compound  symmetry  method  remark  result  experiment
intermetallic Ca2PtRh3  R-3m  GGA-PBEsol  -  density of states within about 0.2 eV of the Fermi energy 0.817 states/eV per atom; polycrystalline shear modulus in the Voigt-Reuss-Hill approximation 65.89 GPa; VRH-averaged elastic modulus E 171.8 GPa; elastic constant C11 231.4 GPa; elastic constant C12 110.0 GPa; elastic constant C13 92.31 GPa  -
TlCdRhF6  P312  HSE  doubtful: two programs disagree under PBEsol  cell parameter along the c axis 5.976 Å  -
intermetallic MoNi2Al  P63/mmc  OFR2  -  density of states within about 0.2 eV of the Fermi energy 0.925 states/eV per atom  -
AgSCO3F3  R-3  r²SCAN+D3(BJ)  -  V/N 14.1 Å³ per atom  volume = 14.78 Å³/atom (100 K, diffraction)